According to r2SCAN meta-GGA, Ag₂Ba₃O₅Te₂Y₂ (Cmc2₁, #36) has a volume of 21.4 Å³ per atom. According to r2SCAN meta-GGA, Al₃BN₄ (Pc, #7) has a volume of 9.6 Å³ per atom. At the r2SCAN meta-GGA level, Cs₂HfS₄SeZn₂ (C2/c, #15) shows a volume of 27.6 Å³ per atom. According to r2SCAN+rVV10, CaNi (P63/mmc) has a volume of 24.3 Å³ per atom. At the r2SCAN meta-GGA level, CaTiTeO6 (Pna21) shows a volume of 11.8 Å³ per atom. At the r2SCAN+rVV10 level, Bi₂Sr₉Te₆ (P-1, #2) shows a volume of 38.6 Å³ per atom. At the r2SCAN meta-GGA level, ordered ZrGe₀.₁₂₅Si₀.₈₇₅ (Cm, #8) shows a volume of 17.8 Å³ per atom. At the r2SCAN+rVV10 level, AlP (P-3m1, #164) shows a volume of 21.1 Å³ per atom. According to r2SCAN meta-GGA, B₁₀Ni₉Pd₂ (C2/m, #12) has a volume of 8.6 Å³ per atom. According to r2SCAN meta-GGA, Cu₃S₄ (P6₃/m, #176) has a volume of 21.0 Å³ per atom. At the r2SCAN+rVV10 level, Li₂RhSb (F-43m, #216) shows a volume of 14.9 Å³ per atom. According to r2SCAN+rVV10, ErBiS3 (Pnma) has a volume of 24.4 Å³ per atom. According to HSE06 hybrid DFT, bixbyite In₂O₃ (Ia-3, #206) has a volume of 13.0 Å³ per atom. In experiments on In2O3 (Ia-3), the volume is 12.94 Å³/atom (diffraction). At the r2SCAN+rVV10 level, La₂O₂S₃Sn (Pnma, #62) shows a volume of 20.4 Å³ per atom. According to r2SCAN meta-GGA, Mg26TiO27 (Fm-3m) has a volume of 9.4 Å³ per atom. At the HSE06 hybrid DFT level, double perovskite La₂LiNbO₆ shows a volume of 12.9 Å³ per atom. At the r2SCAN meta-GGA level, B₂Hg₂Ir₄Pr (P6/mmm, #191) shows a volume of 16.6 Å³ per atom. According to r2SCAN+rVV10, K2PdAs2 (Cmcm) has a volume of 29.1 Å³ per atom. At the DFT (PBEsol) level, GeS₂Sc₃ (P6₃22, #182) shows a volume of 18.4 Å³ per atom. At the HSE06+D3 level, FH₂InO₂ (P2₁, #4) shows a volume of 10.1 Å³ per atom. According to r2SCAN meta-GGA, FeSi-type OsSi (P213) has a volume of 13.5 Å³ per atom. As measured, it has a volume of 13.22 Å³/atom (diffraction). At the r2SCAN meta-GGA level, La3Mg3Ni2Zn (P-62m) shows a volume of 23.1 Å³ per atom. At the r2SCAN+rVV10 level, Ba₂O (Ibam, #72) shows a volume of 48.4 Å³ per atom. At the r2SCAN meta-GGA level, Ca₄Pt₃ (I-43d, #220) shows a volume of 23.7 Å³ per atom. At the r2SCAN meta-GGA level, AlCuP₄ (P2₁/c, #14) shows a volume of 18.9 Å³ per atom. According to r2SCAN meta-GGA, Fe₆Re₅W₂ (R-3m, #166) has a volume of 13.2 Å³ per atom. According to r2SCAN meta-GGA, AgCuSc₂Sn₂ (P-4m2, #115) has a volume of 21.3 Å³ per atom. At the r2SCAN+rVV10 level, Mo₂NbO₈ (P2₁/m, #11) shows a volume of 13.0 Å³ per atom. At the r2SCAN meta-GGA level, CuNa₃Nb₂O₁₂Sb₂ (R-3, #148) shows a volume of 12.5 Å³ per atom. According to r2SCAN meta-GGA, O₃RhY (Pnma, #62) has a volume of 11.4 Å³ per atom. According to PBE0, Ba₃₁BrHO₃₁ (P1, #1) has a volume of 21.4 Å³ per atom. According to r2SCAN+rVV10, Cs₁₂F₁₆HfSiTe₂ (R-3m, #166) has a volume of 25.4 Å³ per atom.